Calculated properties

With HSE, we obtain for Mo substituting for Ti in TiTa5 (P21/m) (1 in 4) a density of states within about 0.4 eV of the Fermi level of 1.041 states/eV per atom. Calculations on Cu4O3 (I41/amd) with r2SCAN+D3(BJ) yield a density of states within about 0.4 eV of the Fermi level of 0.164 states/eV per atom, a spin polarisation near the Fermi level of -8.07 % and a largest spin moment on one atom of 0.628 μB. In experiments on Cu4O3 (I41/amd), the ordered moment is 0.46 μB (for Cu, on Cu²⁺, the only magnetic site, by neutron diffraction, on a natural single crystal). Calculations on MnFeSi (P-62m, No. 189) with HISS yield a density of states within about 0.4 eV of the Fermi level of 0.217 states/eV per atom, a spin polarisation near the Fermi level of -20.65 % and a largest spin moment on one atom of 3.724 μB. With LDA, we obtain for Y3Rh2In(110) surface (P4/mmm, No. 123) (7.2 Å film) (remark: doubtful) a density of states within about 0.2 eV of the Fermi level of 0.843 states/eV per atom. Calculations on Ti2Ni3(001) surface (Cmcm, No. 63) (8.5 Å film) with GGA-PBEsol yield a computed band gap of 0.00 eV. With r²SCAN, we obtain for a germanium-for-oxygen substitution in rock salt burnt lime (Fm-3m, No. 225) (6.25% Ge) a net spin moment of the cell of 2 μB and a largest spin moment on one atom of 0.849 μB. Calculations on a neutral gold vacancy (12-fold site) in Au7AgGa2Sb2 (I4/mmm, No. 139) (24-atom cell, from the pure elements) with HSE (remark: doubtful: it includes the strain energy of another functional's geometry) yield a formation energy of 0.57 eV. Calculations on BeZnTeSe (Pmc21, No. 26) with PET-MAD-S 1.6+D3(BJ) (machine-learned potential) yield a volume of 22.2 Å³/atom.